## Li9BiSb2 (001) surface (space group Immm), 20.8 Å slab
TASK results
electron affinity: 1.79 eV

## BaMgGa (space group P4/nmm), In_Mg center, 1 out of 8
r2SCAN results
substitution energy: -0.71 eV

## CaYAuSeTe2 (space group Cmcm), Mg_Au center, 1 out of 6
r2SCAN results
substitution energy: -0.87 eV

## ZrBi (space group P4/nmm)
PBEsol results
volume: 24.6 Å³ per atom
observed: ZrBi (Cmcm): volume 24.80 Å³/atom (293 K, diffraction)

## La2Ni2In (100) surface (space group P4/mbm), 7.5 Å slab
r2SCAN results
density of states within about 0.2 eV of the Fermi level: 0.718 states/eV per atom

## ZrWSi, (001)-oriented film, slab thickness of about 8 Å, indexed in the ordered cell, Zr atoms nearest the surface replaced with Ta
HSE06 results
density of states within about 0.2 eV of the Fermi level: 0.426 states/eV per atom

## CsRbNbCl4Br2 (space group I-4m2)
vdW-DF-cx results
volume: 28.8 Å³ per atom

## Na3WO4Cl (space group P4/nmm), P_O center, 1 out of 16
r2SCAN results
net spin moment of the cell: 1 μB
largest spin moment on one atom: 0.429 μB

## Au7CuAl2 (space group I4/mmm)
BEEF-vdW results
density of states within about 0.4 eV of the Fermi level: 0.309 states/eV per atom

## Ta8Nb3 (space group C2/m), (001) surface, 10.9 Å film
r2SCAN results
mean distance to the nearest neighbour: 2.696 Å
distance between the film's outermost nuclei: 9.789 Å
shortest distance between two atoms: 2.518 Å

## perovskite YVO3 (space group Pnma), P_O center (5-fold site), 1 out of 24
PBEsol results
density of states within about 0.4 eV of the Fermi level: 0.461 states/eV per atom
spin polarisation near the Fermi level: 93.63 %
net spin moment of the cell: 15 μB
largest spin moment on one atom: 1.561 μB

## InAl2BP4 (space group Amm2), Be_B center, 1 out of 4
r2SCAN results
lattice constant a: 3.761 Å
lattice constant b: 7.714 Å
lattice constant c: 10.80 Å
mean distance from the doped site to its 4 nearest neighbours: 2.305 Å
change in volume per atom: 0.663 %

## SnO2 (tin(IV) oxide) (space group P63/mmc)
MACE-MPA-0 (machine-learned potential) results
volume: 30.0 Å³ per atom
observed: SnO2 (P42/mnm): volume 11.91 Å³/atom (diffraction)

## BaSrTi2O6 (BST 50/50) (space group Imm2)
MS1 results
remark: doubtful
volume: 12.5 Å³ per atom

## NaCrSe2 (11-20) surface (space group R3m), 5.6 Å slab
HSE03 results
largest spin moment on one atom: 3.474 μB

## RbSbS2 (space group P-1), (010) surface, 9.2 Å film
TM results
electron affinity: 2.93 eV

## Sc6Bi3TeS2 (space group C2/m)
PBEsol results
volume: 22.5 Å³ per atom

## Ni2AuSn4 (space group R-3m)
AM05 results
density of states within about 0.4 eV of the Fermi level: 0.382 states/eV per atom

## Y2ZnIn (space group Fm-3m)
WC results
density of states within about 0.2 eV of the Fermi level: 0.753 states/eV per atom
mean Fermi velocity: 3.137 10⁵ m/s

## Ga2AlB2P5 (space group Cm)
PBEsol results
calculated smallest direct gap: 0.834 eV

## LaHCl2 (space group R3m), neutral Cl vacancy (site 1 of 2), 28-atom cell
HISS results
calculated widest gap near the Fermi level: 4.088 eV
calculated gap between filled and empty levels: 1.456 eV
net spin moment of the cell: 1 μB
largest spin moment on one atom: 0.051 μB

## MnSnSb2O8 (010) surface (space group Cmmm), 10.2 Å slab
PBEsol results
remark: not the ground state
net magnetic moment: 0.39 μB per atom

## Ca4IrO6 (space group R-3c), C_O center, 1 out of 24
HSE06 results
calculated widest gap near the Fermi level: 1.839 eV
calculated gap between filled and empty levels: 0.457 eV
net spin moment of the cell: 2 μB
largest spin moment on one atom: 0.564 μB

## Mg3ZnIn4As4Se4 (space group R3m)
PBEsol results
calculated band gap: 0.41 eV